formula; space group; functional; remark; result; experimental value
potassium cyanate; R3m, no. 160; DFT-HSE06; -; theoretical VBM–CBM gap 5.80 eV; -
ScZn₃P₃; R3m, no. 160; DFT-HSE06; -; theoretical VBM–CBM gap 0.66 eV; -
BiTe2; P4/nmm; r²SCAN+rVV10; -; volume per atom 31.2 Å³/atom; -
SmTh₂SnC; P4/mmm, no. 123; DFT-r2SCAN; -; E_form -0.51 eV/atom; -
KCrHfS₄; P2/m, no. 10; DFT-r2SCAN; -; "largest atom-resolved magnetic moment 2.78 μ_B; net magnetization 0.00 T; energy of the lowest non-ferromagnetic order relative to the ferromagnetic state -9 meV per magnetic atom"; -
lithium magnesium phosphate; Pna2₁, no. 33; r²SCAN+rVV10; -; E_form -2.75 eV/atom; -
β-magnesium pyrophosphate; C2/m, no. 12; r²SCAN+rVV10; -; E_form -2.81 eV/atom; -
MgHgSn2S4; I-42m; DFT-r2SCAN; -; net magnetization 0.00 μB/atom; -
BaAcAgO3; R3m; DFT-r2SCAN; -; theoretical E_g (direct) 2.73 eV; -
La₂URu₃; P6₃/mmc, no. 194; DFT-r2SCAN; -; "ρ_calc 10.80 g/cc; energy of cohesion 5.83 eV/atom; density of states at the Fermi energy 0.356 per eV per atom"; -
Sc₃AlB; Pm-3m, no. 221; isotropic Eliashberg theory in PBEsol; -; superconducting transition temperature from isotropic Eliashberg theory 7.3 K; -
Zn2P2Se6; P-31m; an optimally tuned hybrid with spin-orbit coupling; -; theoretical VBM–CBM gap 2.27 eV; -
MgMoPt; F-43m, no. 216; DFT-PBE; -; net magnetization 0.00 μB/atom; -
chromium(II) selenide; Cccm, no. 66; DFT-HSE06; -; theoretical VBM–CBM gap 2.03 eV; -
magnesium tungstate; I4₁/a, no. 88; DFT-HSE06; -; theoretical VBM–CBM gap 4.48 eV; MgWO4 (P2/c): optical gap = 4.17 eV (at an unstated temperature, by ultraviolet–visible spectroscopy, on a sample made by solid-state reaction)
Fe₄ZnB₄; P-4m2, no. 115; DFT-PBEsol; -; "fully quasi-harmonic average linear thermal expansivity at 300 K using the PBEsol functional 9.4 10⁻⁶/K; fraction of the positive expansion contribution compensated by NTE modes (mode Grüneisen parameter γ_i < 0) at 300 K, calculated with PBEsol 0.0 %"; -
BaPtSn3; I4mm; DFT-PBEsol; -; "electrical resistivity due to phonon scattering at 300 K along the least resistive direction 18.69 uOhm cm; resistivity anisotropy ρ_max/ρ_min 1.43; phonon-limited electrical resistivity at 77 K from the Ziman formula 4.21 uOhm cm; temperature coefficient of the phonon-limited resistivity at 300 K 0.35 % per K; Drude relaxation time at 300 K 13.3 fs; plasma frequency (PBEsol) 4.21 eV"; -
KFeSe₂; C2/c, no. 15; r²SCAN+rVV10; -; "largest atom-resolved magnetic moment 3.31 μ_B; net magnetization 0.00 T"; ordered moment = 3 μB (for Fe, moment perpendicular to chain)
LaCuSi3; I4mm; isotropic Eliashberg theory in PBEsol; -; superconducting transition temperature from isotropic Eliashberg theory 2.3 K; -
RbFeCoH₆; P3m1, no. 156; DFT-HSE06; -; theoretical VBM–CBM gap 2.98 eV; -
monoclinic molybdenum ditelluride; -; r²SCAN+rVV10; -; "max. eigenvalue of the ω_p tensor 1.12 eV; ħω_p,max − ħω_p,min 0.37 eV"; -
silver hexafluorotantalate; R-3, no. 148; DFT-HSE06; -; theoretical E_g (direct) 5.57 eV; -
CsTa(BO₃)₂; R-3m, no. 166; DFT-HSE06; without LO-TO splitting; highest Γ-point phonon frequency 1250 cm-1; -
Hf₃Ir; I-42m, no. 121; r²SCAN, from the Fermi surface; -; average plasma frequency ω_p 1.75 eV; -